Computed values

crystal; symmetry; case; theory; remark; result; lab value
hexagonal close-packed titanium; -; +1.5% uniaxial strain along [1-100]; DFT-LDA; doubtful; mean magnitude of the group velocity on the Fermi surface 2.534 10⁵ m/s; -
HfZr; P-6m2; at 4.5 GPa; r²SCAN; doubtful; mean magnitude of the group velocity on the Fermi surface 3.697 10⁵ m/s; -
B1 cadmium selenide; -; -; PW91; -; mean magnitude of the group velocity on the Fermi surface 4.144 10⁵ m/s; -
ordered VGe₀.₅Sn₀.₅; P3m1; -; r²SCAN; -; mean magnitude of the group velocity on the Fermi surface 3.671 10⁵ m/s; -
ordered Hf₀.₅Zr₀.₅N; P6̄m2; +1.5% biaxial strain in the (10-10) plane; DFT-LDA; doubtful; mean magnitude of the group velocity on the Fermi surface 4.727 10⁵ m/s; -
FeCoPdNi; Pmmm; -; r²SCAN; doubtful; mean magnitude of the group velocity on the Fermi surface 5.183 10⁵ m/s; -
N₂NbV; P3m1; -; GGA-PBEsol; -; mean magnitude of the group velocity on the Fermi surface 2.608 10⁵ m/s; -
HfN; F-43m; at 5 GPa; GGA-PBE; doubtful; mean magnitude of the group velocity on the Fermi surface 7.608 10⁵ m/s; -
Ga₃Ti; Pm3̄m; -; SCAN; doubtful; mean magnitude of the group velocity on the Fermi surface 6.224 10⁵ m/s; -
BCZn; P6̄m2; -; GGA-PBE; doubtful; mean magnitude of the group velocity on the Fermi surface 10.11 10⁵ m/s; -
CeS; Fm-3m; -; GGA-PBE; -; "mean magnitude of the group velocity on the Fermi surface 1.260 10⁵ m/s; Voigt–Reuss–Hill shear modulus 49.56 GPa; Young's modulus (Voigt–Reuss–Hill average) 124.7 GPa; second-order elastic constant C11 229.4 GPa; second-order elastic constant C12 14.06 GPa; second-order elastic constant C44 27.72 GPa"; -
rocksalt cerium antimonide; -; -2% biaxial strain in the (001) plane; DFT-LDA; -; "mean magnitude of the group velocity on the Fermi surface 0.508 10⁵ m/s; largest on-site spin moment 1.073 μB"; unstrained CeSb (magnetically ordered phases, Fm-3m): ordered moment = 2 μB (for Ce, quoted from earlier experiments)
CHfSiW; R3m; -; DFT-LDA; -; mean magnitude of the group velocity on the Fermi surface 3.637 10⁵ m/s; -
HfSiC2; Pmm2; -; GGA-PBEsol; doubtful; mean magnitude of the group velocity on the Fermi surface 5.821 10⁵ m/s; -
manganese(II) sulfide; P6₃/mmc; at 5 GPa; GGA-PBE; -; "mean magnitude of the group velocity on the Fermi surface 2.693 10⁵ m/s; largest on-site spin moment 3.522 μB"; MnS (α, Fm-3m) at ambient pressure: ordered moment = 5 μB (for Mn, 4.2 K)
In3Au; Fm-3m; -; GGA-PBE; doubtful; mean magnitude of the group velocity on the Fermi surface 11.27 10⁵ m/s; -
AgP₂V; R3̄m; -; vdW-DF-C09; -; mean magnitude of the group velocity on the Fermi surface 3.221 10⁵ m/s; -
C₂TaV; P6̄m2; +2% uniaxial strain along [0001]; MS2; doubtful; mean magnitude of the group velocity on the Fermi surface 3.336 10⁵ m/s; -
α-Zr; P63/mmc; -; MS2; doubtful; mean magnitude of the group velocity on the Fermi surface 3.215 10⁵ m/s; -
Ti2SiGe; Pmmm; -; r²SCAN; -; mean magnitude of the group velocity on the Fermi surface 4.096 10⁵ m/s; -
AuInTe₂; P3m1; -; PBE+D3(BJ); doubtful; mean magnitude of the group velocity on the Fermi surface 3.300 10⁵ m/s; -
NbRu₂Ti; Fm3̄m; at 10 GPa; GGA-PBEsol; -; mean magnitude of the group velocity on the Fermi surface 3.606 10⁵ m/s; -
indium antimonide; P4/mmm; -; optB88-vdW; doubtful; mean magnitude of the group velocity on the Fermi surface 8.798 10⁵ m/s; -
AlN₂P; P6̄m2; -; PBE+D3(BJ); doubtful; mean magnitude of the group velocity on the Fermi surface 4.836 10⁵ m/s; -